Calculated properties

- Mg<sub>6</sub>SSe<sub>2</sub>Te<sub>3</sub> (Pm), +1.2% biaxial strain in the (100) plane: DFT (LDA) average volume per atom 28.8 Å³/atom
- SrO<sub>2</sub> (Cmcm): MACE-MPA-0 (machine-learned potential) (remark: doubtful: it relaxed to a cell whose proportions differ from the given one's by over 8%) average volume per atom 17.5 Å³/atom [experiment: SrO2 (I4/mmm): volume = 13.76 Å³/atom (diffraction)]
- CaGaPO (P3m1): DFT-PBEsol average volume per atom 17.5 Å³/atom
- Ca3MgN (Pm-3m): SOGGA average volume per atom 24.3 Å³/atom
- BiSO (I4/mmm): SOGGA average volume per atom 18.3 Å³/atom
- BeHg<sub>6</sub>Te<sub>7</sub> (R3m): DFT-PBEsol average volume per atom 32.7 Å³/atom
- K<sub>4</sub>Pd<sub>2</sub>SO<sub>5</sub> (Cm): optPBE-vdW average volume per atom 16.1 Å³/atom
- In<sub>5</sub>P<sub>4</sub>As (I-4): DFT-PBEsol average volume per atom 25.9 Å³/atom